Computed values

1. FeNi$_{6}$Pt (space group #225), Au$_\text{Pt}$, 1 in 4: WC (remark: doubtful) net spin moment of the cell 26.84 μB
2. C$_{2}$SiTi (space group #156), P$_\text{C}$ (site 2 of 6), 1 in 24: HSE06+D3(BJ) theoretical widest gap near the Fermi level 0.851 eV, theoretical gap between filled and empty levels 0.719 eV, net spin moment of the cell 1 μB, largest spin moment on one atom 0.125 μB
3. lead sulfide (PbS) (space group #186), (11$\bar{2}$0)-oriented surface, 8.2 Å film: r2SCAN theoretical band gap 1.43 eV; vs experiment: bulk PbS (Fm-3m): band gap = 0.42 eV (300 K)
4. FeB (space group Cmcm), (001) surface, 7.4 Å film: PBE net magnetic moment 0.67 μB/atom
5. MgZnO2 (space group R-3m), P substituting for O (next to 3 Mg and 3 Zn), 1 in 16: MS2 (remark: doubtful) net spin moment of the cell 0.375 μB, largest spin moment on one atom 0.094 μB
6. high-temperature tetragonal niobium oxyphosphate: PBE0@PBE theoretical smallest direct gap 6.425 eV
7. diindium pentatelluride (In$_{2}$Te$_{5}$) (space group #87), (100)-oriented surface, 12.0 Å film: PBE+D3(BJ) electron affinity 4.15 eV
8. InAlP2 (space group R3m), (11-20) surface, 6.0 Å film: r2SCAN mean distance to the nearest neighbour 2.407 Å, distance between the film's outermost nuclei 4.683 Å, shortest distance between two atoms 2.311 Å
9. ordered In$_{0.5}$Ga$_{0.5}$Se (space group #186), 2D sheet, 3 layers: HSEsol theoretical smallest direct gap 1.532 eV
10. wurtzite cadmium sulfide (11$\bar{2}$0) surface (space group #186), 6.3 Å film: PBEsol ionization energy 6.13 eV; vs experiment: CdS (P63mc): ionisation energy = 7.26 eV (photoemission)
11. Cd$_{4}$MgPdPtZn (space group #42): PBE mean distance from Mg to its 12 nearest neighbours 2.959 Å
12. CrGe$_{3}$La (space group #194), Mn$_\text{Cr}$, 25% Mn: PBEsol density of states within about 0.4 eV of the Fermi level 0.460 states/eV per atom, spin polarisation near the Fermi level -8.35 %, net spin moment of the cell 4.701 μB, largest spin moment on one atom 1.436 μB
13. MoPdS$_{6}$Ti (space group #8), 2D sheet, 1 layer: r2SCAN+rVV10 (remark: doubtful) work function 5.82 eV
14. strontium sulfite (SrSO$_{3}$) (space group #11), vanadium on the S site, 1 in 6: PBEsol (remark: doubtful) largest spin moment on one atom 0.494 μB
15. MoS$_{4}$Sn (space group #187), neutral v$_\text{S}$ (next to 3 Mo), under +2.4% of biaxial strain in the (0001) plane, 24-atom cell: rev-vdW-DF2 (remark: doubtful: the moment doesn't fit the electron count, so bands are partly filled on this k-mesh) net spin moment of the cell 1.268 μB, largest spin moment on one atom 0.396 μB
16. scandium antimonide (ScSb), film with its surfaces parallel to the (001) planes, about 12 Å thick, with Al for the outermost Sc: PBE work function 5.06 eV
17. AlAs$_{6}$In$_{5}$ (space group #25): r2SCAN volume 27.4 Å³/atom
18. Ag$_{2}$CuPd$_{3}$Sn$_{2}$ (space group #25): optB88-vdW density of states within about 0.4 eV of the Fermi level 0.395 states/eV per atom
19. Al$_{6}$As$_{2}$PSb$_{3}$ (space group #157): PBE bulk modulus 58 GPa
20. Cl$_{2}$ITl$_{3}$ (11$\bar{2}$0) surface (space group #187), 4.6 Å film: PBE mean distance to the nearest neighbour 3.043 Å, distance between the film's outermost nuclei 2.554 Å, shortest distance between two atoms 2.965 Å
21. β-germanium nitride (space group #176), neutral Ge$_\text{i}$, 42-atom cell, N-rich: AM05 (remark: doubtful: it includes the strain energy of another functional's geometry) formation energy 4.80 eV
22. K2PdCl4 (space group P4/mmm): HSE06@PBE (remark: doubtful) theoretical widest gap near the Fermi level 2.988 eV; vs experiment: optical gap = 1.83 eV (single crystal, 8 K, optical absorption)
23. ScGa2AlO6 (space group Cm): HSE06 theoretical band gap 5.38 eV
24. Al$_{2}$GaInN$_{4}$ (space group #8): r2SCAN volume 11.9 Å³/atom
25. MnP-type platinum monogermanide (010) surface (space group #62), 5.6 Å film: WC work function 4.67 eV
26. cubic perovskite strontium hafnate: MACE-MPA-0 (machine-learned potential) volume 14.2 Å³/atom
27. 6R-CaSi2 (space group R-3m), neutral Si interstitial, 24-atom cell: r2SCAN density of states within about 0.4 eV of the Fermi level 0.216 states/eV per atom
28. BiSbTe$_{3}$, 2D sheet: revPBE+D3(BJ) ionization energy 5.02 eV
29. lanthanum lutetium oxide (LaLuO$_{3}$) (space group #156): MACE-MPA-0 (machine-learned potential) volume 14.7 Å³/atom
30. nickel (Ni), (001)-oriented surface, 8.8 Å film: PBE mean distance to the nearest neighbour 2.451 Å, distance between the film's outermost nuclei 6.936 Å, shortest distance between two atoms 2.442 Å
31. CuInNi (11$\bar{2}$0) surface (space group #156), 4.2 Å film: MACE-MPA-0 (machine-learned potential) surface energy 0.88 J/m2
32. CHfMo (space group #156): RPBE density of states within about 0.4 eV of the Fermi level 0.603 states/eV per atom